First-principles data

PET-OMat-S (machine-learned potential) predicts that YNi4Cd (No. 216) has an incompressibility of 131 GPa.
DFT (r2SCAN) gives LuAgP2 (No. 129) a crystallographic density Dx of 7.963 g/cm^3, a mean nearest-neighbour distance of 2.709 angstrom, a unit-cell parameter a of 3.759 angstrom, a lattice parameter c of 10.18 angstrom and an average of the 8 shortest interatomic distances from the Ag site of 2.677 angstrom.
Measurements on Sn2TiO4 (P42/mbc) find an optical gap of 1.5 eV (roughly, the onset of the photovoltage, at an unstated temperature, by surface photovoltage spectroscopy, on a powder). B3LYP predicts that Sn2TiO4 (No. 135) has a calculated band-gap energy of 2.59 eV.
HSE06+BSE gives rock-salt magnesium telluride (uniaxial [001] strain of -0.5%) a median energy of optical excitations of 4.279 eV.
vdW-DF predicts that SrCu2O3 (No. 65) (+2.4% [001]/[010] shear strain) has a DOS within ~0.2 eV of EF of 0.315 states/eV per atom.
HSE06+D3 predicts that CSe2 (P42/mnm) (at 4.5 GPa) has a calculated minimum direct energy gap of 2.239 eV.
ωB97X gives CsRb2MnO4 (No. 121) (1.5 GPa) a calculated band-gap energy of 9.02 eV.
evGW0@PBEsol predicts that Zn3P2O8 (No. 2) (uniaxial [010] strain of -0.75%) has a calculated minimum direct energy gap of 6.404 eV.
hybrid DFT (HSE06) gives ScO2 (C2/m) (-2.4% biaxial strain in the (001) plane) a unit-cell parameter a of 6.395 angstrom, a unit-cell edge length b of 3.283 angstrom, a lattice parameter c of 5.878 angstrom, a crystallographic density Dx of 4.163 g/cm^3, a mean nearest-neighbour distance of 1.851 angstrom and a shortest center-to-vertex distance in the O coordination polyhedron of 1.416 angstrom.
DFT-PBEsol predicts that BaAgF6 (C2/m) has a DOS within ~0.2 eV of EF of 0.467 states/eV per atom.
r2SCAN+rVV10 predicts that lead(II) zirconate (No. 55) ((001)-plane biaxial strain: +3%) has a harmonic average of the effective mass of holes over crystal directions of 0.706 mₑ.
DFT (LDA) predicts that lithium pertechnetate (No. 63) has a calculated band-gap energy of 3.37 eV.
optB88-vdW predicts that CaPb2S3 (I4/mmm) has a calculated minimum direct energy gap of 1.197 eV.
DFT-PBEsol predicts that Si3C4 (No. 12) has a calculated band-gap energy of 0.59 eV.
DFT-PBEsol gives barium lithium orthosilicate (No. 121) (constrained to the Li2BaGeO4 lattice) a harmonic average of the effective mass of holes over crystal directions of 1.301 mₑ, a Hill-averaged shear modulus GH of 31.42 GPa, an aggregate Young's modulus Y (VRH) of 82.18 GPa, an elastic stiffness c11 of 116.3 GPa and an elastic stiffness c12 of 62.76 GPa.
MACE-MPA-0 (machine-learned potential) gives Ru3CuAl6 (No. 156) a cell volume per atom of 15.6 Å3/atom.